Sn2S3 (space group P2_1/m, no. 11) / PET-OMat-S (machine-learned potential) (remark: doubtful: it includes the strain energy of another functional's geometry) / enthalpy of formation: -0.35 eV atom⁻¹; vs observed: Sn2S3 (Pnma): formation enthalpy -254 kJ/mol (at 298 K, by Knudsen effusion)